First-principles data

TaNb₂ZrSi₈ in C222, (001) plane strained biaxially by +1.2%; PET-OMAD-S (machine-learned potential); elastic strain energy: 5.102 meV/atom; direction-averaged in-plane stress σ_ip (positive for tension): 4.491 GPa
magnesium antimonide in P3̄m1, (112̄0) plane strained biaxially by +0.5%; PET-OMat-S (machine-learned potential); V/N: 26.7 A^3/atom; vs lab value: unstrained Mg3Sb2 (P-3m1): volume = 26.18 Å³/atom (diffraction)
SnSi₅ in P3m1, (0001) plane strained biaxially by -1.2%; LDA; computed energy band gap: 0.00 eV
C36 Co₂Ti in P6₃/mmc, -1% uniaxial deformation along [0001]; MEAM (force field); V/N: 12.1 A^3/atom; vs lab value: unstrained Co2Ti (Fd-3m): volume = 12.55 Å³/atom (diffraction)